First-principles data

1. Ru2IrZn6Pd3 [Cmmm, orthorhombic]: vdW-DF-C09 density of states within about 0.4 eV of the Fermi energy 0.683 states/eV per atom
2. Mo2STe3 [P-3m1, trigonal], -1% (0001) biaxial strain: r2SCAN+rVV10 a-axis lattice constant 3.410 Å, unit-cell parameter c 27.72 Å, density ρ 7.219 g/cc, ⟨dNN⟩ 2.616 Å, minimum first-shell distance around S 2.445 Å, d_max from S to its first coordination shell 2.445 Å
3. TiIrRhGa [F-43m, cubic]: HSE06 hybrid DFT calculated band gap 0.0 eV
4. Pt2SeS3 [P-3m1]: HSE06+D3(BJ) calculated band gap 0.9 eV
5. K3Hf2ZrTe6 [Cm, monoclinic]: DFT (PBEsol) (remark: doubtful: it relaxed to a cell whose proportions differ from the given one's by over 8%) aggregate compressional wave velocity VP 3.275 km/s, polycrystalline transverse sound velocity 1.845 km/s, elastic-constant Debye temperature TD 196.7 K
6. VZr2TiN4 [Cmmm, orthorhombic], with the lattice vectors of HfZr2TiN4: DFT-LDA net spin moment 0.1 μ_B/atom
7. lithium peroxide [C2/m, monoclinic]: r2SCAN meta-GGA static εr 7
8. Ti3C2N [P-3m1, trigonal], +2.4% uniaxial deformation along [1-100], cell otherwise fixed: r2SCAN meta-GGA ⟨dNN⟩ 2.143 Å, minimum first-shell distance around N 2.168 Å, d_max from N to its first coordination shell 2.203 Å
9. Cs2PbCl2At2 [I4/mmm, tetragonal], uniaxially strained by +2% along [110]: DFT (PBEsol) (remark: without LO-TO splitting) highest optical phonon frequency at Γ 125 1/cm
10. MgHgTe2 [Amm2, orthorhombic]: SOGGA electron band mass 0.09 m₀
11. Ca2CdZnSe4 [R3m, rhombohedral]: DFT (PBEsol) volume per atom 30 Å³ per atom
12. CuMg2AlTe4 [I-42m]: DFT (PBEsol) static εr 10
13. Ti2InZn [P4/mmm, tetragonal]: r2SCAN meta-GGA density of states within about 0.2 eV of the Fermi energy 1.056 states/eV per atom, average vF 2.389 10⁵ m/s, unscreened plasma energy averaged over polarisation directions 3.520 eV, ab-plane unscreened plasma frequency 3.862 eV, ωp ∥ c 2.711 eV, direction-averaged ρλ 11.26 10⁻¹⁶ Ω m²
14. Pt3Cu2 [R-3m], at 4 GPa: r2SCAN meta-GGA lowest zone-center optical phonon frequency (negative if imaginary) 47.08 1/cm
15. BaCu2Se2 [P-3m1, trigonal]: HSE06 hybrid DFT calculated smallest direct gap 1.669 eV [measured: BaCu2Se2 (Pnma): band gap = 1.63 eV (diffuse reflectance)]
16. Ag2HgSbTe4 [I-42m, tetragonal]: PET-OMAD-S (machine-learned potential) E_form 0.0 eV/atom